DFT results

PBEsol gives a sheet of WMoO6 (+1% biaxial strain in its plane) an electron band mass of 0.55 m_0.
r2SCAN+rVV10 predicts that O5 Ru1 W1 (Amm2, #38) (+2.25% biaxial strain parallel to (010)) has a theoretical energy band gap of 0.00 eV.
PBE predicts that LaYN2 (C2/m) has a volume per atom of 16.7 A^3/atom.
PET-OMat-S+D3(BJ) (machine-learned potential) gives Cl6 Cs1 Ge2 K1 (P4/mmm, #123) (remark: without LO-TO splitting) a maximum zone-center phonon frequency (no LO-TO splitting) of 240 1/cm.
r2SCAN+D3(BJ) gives In4 S2 Se1 Te1 (P3m1, #156) a formation energy per atom of -0.63 eV atom⁻¹.
PBEsol predicts that Cu1 Ni1 Zn2 (Pmmm, #47) ((010)-plane biaxial strain: +2.4%, cell clamped out of plane) has a mean density of states in a window of roughly ±0.2 eV centred on EF of 0.428 states/eV per atom and a mean Fermi speed of 6.493 10⁵ m/s.
LDA (VWN) predicts that Na2 O3 Pt1 (Fddd, #70) has a theoretical energy band gap of 1.37 eV.
PET-OMat-S (machine-learned potential) predicts that Hf1 O8 Ti1 V2 (Imm2, #44) (+1.6% biaxial strain parallel to (001)) has a volume per atom of 11.2 A^3/atom.
PBEsol gives H1 I1 Li2 O1 (Pnma, #62) (shear strain of +3.6% between the [100] and [010] directions) a theoretical smallest valence-to-conduction band gap at the same k-point of 4.227 eV.
HSE06@PBE gives Cl1 Ga2 P1 (P6̄m2, #187) a theoretical energy band gap of 1.52 eV.
PET-OMat-S (machine-learned potential) predicts that Ge2 Si1 Sn1 (P3m1, #156) (uniaxial strain ∥ [112̄0]: +3%) has a volume per atom of 26.5 A^3/atom.
rVV10 gives HfPtS4 (P2/m) a volume per atom of 21.1 A^3/atom.
PBE gives Ir2 Ni1 Pt1 Si4 (Pm, #6) (uniaxial strain ∥ [001]: +1.5%) a unit cell dimension a of 5.413 Å, a b-axis lattice constant of 3.466 Å, a c-axis lattice parameter of 6.102 Å, a ρ_calc of 10.89 g/cm3, a nearest-neighbor distance averaged over all atoms of 2.398 Å and a shortest Pt–neighbor distance in the first coordination shell of 2.424 Å.
Measurements on Pt1 Sb1 (P63/mmc) at ambient pressure find a volume of 20.10 Å³/atom (diffraction). MACE-MPA-0 (machine-learned potential) gives Pt1 Sb1 (P6₃/mmc, #194) (at 7.5 GPa) a volume per atom of 20.3 A^3/atom.
PBEsol predicts that Ga1 In6 P7 (R3m, #160) has a volume per atom of 24.6 A^3/atom.
PBEsol predicts that O8 Ti3 Zr1 (C222, #21) has a volume per atom of 12.1 A^3/atom.
PBEsol gives Mg2AsCl (P3m1) a formation energy per atom of -1.02 eV atom⁻¹.
PBEsol predicts that MgZnO2 (R3m) (+2.4% biaxial strain in the (0001) plane, other dimensions held) has a static εr of 8.4.
PBEsol gives DyHf2Zr (Pmm2) a mean density of states in a window of roughly ±0.2 eV centred on EF of 2.390 states/eV per atom, a mean Fermi speed of 1.036 10⁵ m/s, a spin polarisation near the Fermi level of -63.18 % and a maximum local spin moment of 4.719 μ_B.
Experiment gives Al0.4Ga0.6N (alloy, wurtzite, P63mc) a band gap of 4.22 eV (film, 295 K, optical transmission). r2SCAN+SOC predicts that Al2 Ga3 N5 (R3m, #160) has a theoretical energy band gap of 2.80 eV.
PBEsol gives Au6 S5 Tl4 (P31m, #157) a theoretical energy band gap of 0.71 eV.
PBEsol predicts that O2 Ru1 S1 Sr1 (P4/mmm, #123) (remark: doubtful) has a magnetization M of 0.08 μB per atom.
PET-OMAD-S (machine-learned potential) gives Cd4 Hg1 S5 (P3m1, #156) (uniaxial strain ∥ [0001]: +1.6%) a volume per atom of 25.0 A^3/atom.
PBEsol predicts that Sc2F3Cl3 (P-6m2) has a volume per atom of 15.3 A^3/atom.